Calculated properties

Q: What does r2SCAN meta-GGA give for the CsCl-type LiPd(310) surface?
A: The surface energy per unit area is 1.21 J/m2.

Q: What does r2SCAN+U give for layered LiVO2 (space group R-3m, no. 166)?
A: The largest local moment is 1.48 μ_B and the saturation magnetization is 0.00 T.

Q: What does r2SCAN meta-GGA give for monoclinic Hf2Ge3Sb (space group P21/m, no. 11)?
A: The enthalpy of formation is -0.42 eV per atom.

Q: What does DFT (PBEsol) give for the Ge primary knock-on atom in SiC strained by −2%?
A: The EFP is 16.0 eV.

Q: What does the study of a defect (r2SCAN, against HSE06's band edges) give for a phosphorus atom occupying a sulfur lattice site in orthorhombic Li3CuSiS4 (space group Pnma, no. 62)?
A: The ΔHf of the defect at EF = E_VBM + Eg/2 in its most favorable growth limit is 1.27 eV.

Task: estimate the HSE06 hybrid DFT result for monoclinic Tl2TeI6 (space group P21/c, no. 14).
Answer: calculated bandgap energy 2.06 eV
When it is measured, the optical gap is 1.47 eV (optical).

Task: estimate the HSE06 hybrid DFT result for NbOCl2F (space group P-421m).
Answer: calculated bandgap energy 4.15 eV

Task: estimate the r2SCAN+rVV10 result for monoclinic Cs3ScICl5 (space group C2/c, no. 15).
Answer: D_calc 3.54 g/cm³, energy relative to the most stable decomposition products 30 meV atom⁻¹ and crystal binding energy relative to isolated atoms 3.79 eV per atom

Task: estimate the r2SCAN+U, scaled to measurement result for Ruddlesden-Popper Ca3Ti2O7.
Answer: E(²E) of Mn⁴⁺ from r2SCAN+U 1.76 eV

Q: What does r2SCAN meta-GGA give for interstitial oxygen in tetragonal BaCu2O2 (space group I41/amd, no. 141)?
A: The O–host binding energy for a single guest atom is 0.64 eV, the lattice volume expansion due to a single oxygen interstitial is 4.6 Å^3, the net spin moment change of the simulation cell after inserting one oxygen atom is 0.00 μ_B and the absolute value of the volume change upon addition of a single oxygen atom is 4.6 Å^3.

Q: What does r2SCAN+rVV10 give for tetragonal Zr2Au (space group I4/mmm, no. 139)?
A: The calculated bandgap energy is 0.00 eV.

Task: estimate the r2SCAN meta-GGA result for monoclinic AcPt2Si2 (space group C2/m, no. 12).
Answer: atomic volume 19.3 Å³/atom